Computed values

We ran HSE06 hybrid DFT on scheelite-type LuVO4 in I41/a and found that its theoretical band-gap energy is 4.33 eV. Experimentally, LuVO4 (I41/amd) has a band gap of 3.8 eV (single crystal).
We ran r2SCAN meta-GGA on MgPt5 in Cmmm (-0.75% uniaxial strain along [100]) and found that its N(E) within ~0.2 eV of EF is 0.757 states/eV per atom.
We ran DFT (PBEsol) on wolframite-type MgWO4 in P2/c (+1.12% shear strain between [100] and [010]) and found that its static dielectric constant ε0 is 13.8. Experimentally, unstrained MgWO4 (P2/c) has a static permittivity of 18 (298 K, component eps11, 5-500 kHz).
We ran HSE06+D3(BJ) on orthorhombic LaAt3 in Cmcm and found that its frequency of the lowest Γ-point optical mode (negative values denote imaginary frequencies) is 38.94 cm-1.
When TlCu2InCl6 in R-3 is calculated with DFT (PBEsol), the effective mass of electrons is 0.39 m_0.
We ran DFT (PBEsol) on rhombohedral CdZn3STe3 in R3m (remark: doubtful) and found that its one-third of the trace of the high-frequency dielectric tensor is 8.602 and its polarization-averaged long-wavelength refractive index is 2.933.
When trigonal vanadium oxide V2O in P-3m1 (at the lattice parameters of Ti2O) is calculated with HSE06 hybrid DFT, the N(E) within ~0.2 eV of EF is 0.670 states/eV per atom and the mean Fermi velocity ⟨vF⟩ is 3.028 10⁵ m/s.
When PbGeTe4 in I422 is calculated with r2SCAN+SOC, the N(E) within ~0.4 eV of EF is 0.205 states/eV per atom.
When tetragonal Sr2Cu intermetallic in I4/mcm (at the lattice parameters of Sr2Au) is calculated with DFT-LDA, the theoretical band-gap energy is 0.00 eV.
When tetragonal Ti4AuCu intermetallic in P4/mmm (at the lattice parameters of Ti4NiCu) is calculated with OFR2, the N(E) within ~0.2 eV of EF is 0.554 states/eV per atom.
We ran DFT (PBEsol) on tetragonal cobalt nickel palladium silicide Co4NiPd3Si4 in I-42m and found that its net spin moment is 0.14 μB per atom.
When wurtzite CdSe in P63mc is calculated with MS-B86bl, the atomic volume is 29.5 Å³ per atom. In the lab, CdSe (P63mc) shows a volume of 28.05 Å³/atom (diffraction).
We ran r2SCAN meta-GGA on orthorhombic zirconium vanadium chromium germanide Zr2VCrGe2 in Immm (remark: doubtful) and found that its theoretical band-gap energy is 0.00 eV.
We ran DFT-LDA on orthorhombic GeO in Imm2 (remark: without LO-TO splitting) and found that its ω_max(Γ) is 623 cm-1.
When orthorhombic strontium lithium silver arsenide Sr4Li3AgAs4 in Imm2 is calculated with r2SCAN meta-GGA, the one-third of the trace of the high-frequency dielectric tensor is 8.335 and the polarization-averaged long-wavelength refractive index is 2.887.
We ran SevenNet-0 (machine-learned potential) on tetragonal YCu4Zn2 intermetallic in I4/mmm (remark: without LO-TO splitting) and found that its ω_max(Γ) is 248 cm-1.
We ran HSE06 hybrid DFT on tetragonal Ge5C in I-4m2 and found that its N(E) within ~0.2 eV of EF is 0.019 states/eV per atom.
We ran DFT (PBEsol) on In3GaNAs3 in Cm and found that its N(E) within ~0.4 eV of EF is 0.150 states/eV per atom and its highest Gamma-point phonon wavenumber of the calculated cell is 487.6 cm-1.
When triclinic tin lead gold iodide SnPbAuI7 in P1 is calculated with DD-r2SCANH, the theoretical minimum direct energy gap is 1.631 eV.
When Rb2YBiTe4 in P2/m is calculated with r2SCAN meta-GGA, the mean Rb-site bond distance (CN = 6) is 3.664 Å.
When orthorhombic Sr2Ca2AsS2Cl in Imm2 is calculated with PET-MAD-S 1.6 (machine-learned potential), the G_Hill is 32.08 GPa, the VRH Young's modulus is 78.29 GPa, the Hill-averaged Poisson ratio is 0.220, the speed of sound (longitudinal, polycrystalline) is 5.176 km/s, the polycrystalline transverse sound velocity is 3.100 km/s and the θD^el is 341.5 K.
When tetragonal PdGa2 intermetallic in I4/mcm is calculated with DFT (PBEsol), the N(E) within ~0.2 eV of EF is 0.398 states/eV per atom.
When Rh3Co in Pm-3m is calculated with OFR2, the net spin moment is 0.74 μB per atom.
We ran PET-OMat-S (machine-learned potential) on tetragonal CaPtSiGe2 in I4mm (biaxially strained by -1.2% in the (110) plane) and found that its E(ε) − E(0) is 2.058 meV atom⁻¹ and its average in-plane stress (tensile positive) is -1.418 GPa.
We ran HSE06 hybrid DFT on hexagonal cesium potassium palladium germanide CsKPdGe2 in P-6m2 and found that its lattice constant a is 6.020 Å, its cell parameter along the c axis is 6.933 Å, its ρ is 3.233 g cm⁻³, its mean nearest-neighbor separation is 2.775 Å, its shortest Cs–neighbor distance in the first coordination shell is 3.475 Å and its longest Cs–neighbour distance in the first coordination sphere is 3.475 Å.
We ran RPA@r2SCAN on cubic NbPtTl intermetallic in F-43m and found that its E_f is -0.16 eV/atom.
We ran r2SCAN meta-GGA on tetragonal AgIn2AsTe2 in I-4m2 and found that its frequency of the lowest Γ-point optical mode (negative values denote imaginary frequencies) is 29.47 cm-1.
We ran HSE06 hybrid DFT on wurtzite InN in P63mc (+1.5% shear strain between [1-100] and [0001]) and found that its theoretical band-gap energy is 0.67 eV. In experiments on unstrained InN (P63mc), the band gap is 0.7 eV (approximate).
We ran r2SCAN meta-GGA on orthorhombic WRuCoPd intermetallic in Pmmm and found that its E_f is 0.09 eV/atom.
We ran DFT (PBEsol) on tetragonal lithium copper vanadium selenide LiCu2VSe4 in P-42m and found that its frequency of the lowest Γ-point optical mode (negative values denote imaginary frequencies) is 70.01 cm-1.
We ran r2SCAN0 on trigonal GaAl3B2P6 in P3m1 and found that its theoretical band-gap energy is 2.46 eV.
We ran mBEEF on thortveitite-type Ca2As2O7 in C2/m and found that its E_f is -2.37 eV/atom.